Calculated properties

r²SCAN+D3(BJ) predicts that Sn2SiS3Se3 (No. 156) (remark: without LO-TO splitting) has a maximum zone-center phonon frequency (no LO-TO splitting) of 463 1/cm.

r²SCAN gives La2Ir2Ni (Immm) (remark: without LO-TO splitting) a maximum zone-center phonon frequency (no LO-TO splitting) of 234 1/cm.

r²SCAN predicts that Na2ScBiS4 (No. 10) (remark: without LO-TO splitting) has a maximum zone-center phonon frequency (no LO-TO splitting) of 291 1/cm.

DFT-LDA predicts that rock-salt zirconium(IV) carbide (+1.5% biaxial strain in the (110) plane) (remark: without LO-TO splitting) has a maximum zone-center phonon frequency (no LO-TO splitting) of 454 1/cm. As measured, unstrained ZrC (Fm-3m) has a zone-centre TO phonon of 13 THz (zone-centre optical mode, TO and LO not distinguished).

PET-OMat-S (machine-learned potential) gives V3Ni2 (No. 139) (+2% uniaxial strain along [001]) (remark: without LO-TO splitting) a maximum zone-center phonon frequency (no LO-TO splitting) of 283 1/cm.

rVV10 predicts that ZrSe5 (Cmcm) (-2.4% uniaxial strain along [001], other dimensions held) (remark: without LO-TO splitting) has a maximum zone-center phonon frequency (no LO-TO splitting) of 283 1/cm.

rev-vdW-DF2 predicts that r-boron nitride (+2% uniaxial strain along [11-20]) (remark: without LO-TO splitting) has a maximum zone-center phonon frequency (no LO-TO splitting) of 1316 1/cm. Experimentally, unstrained BN (rhombohedral, ABC stacking, R3m) has a highest zone-centre phonon of 1366 cm⁻¹ (powder, Raman spectroscopy).

HSE gives Gd3RhZn2 (No. 123) (remark: without LO-TO splitting) a maximum zone-center phonon frequency (no LO-TO splitting) of 136 1/cm.

r²SCAN predicts that La4Pd2Zn2BC (No. 139) (remark: without LO-TO splitting) has a maximum zone-center phonon frequency (no LO-TO splitting) of 799 1/cm.

r²SCAN+D3(BJ)-ATM gives RbSr2O6At (No. 148) (remark: without LO-TO splitting) a maximum zone-center phonon frequency (no LO-TO splitting) of 663 1/cm.

GGA-PBEsol gives Au2InAlS2Se2 (No. 5) (remark: without LO-TO splitting) a maximum zone-center phonon frequency (no LO-TO splitting) of 452 1/cm.

GGA-PBEsol predicts that AuGeBi (No. 156) (remark: without LO-TO splitting) has a maximum zone-center phonon frequency (no LO-TO splitting) of 159 1/cm.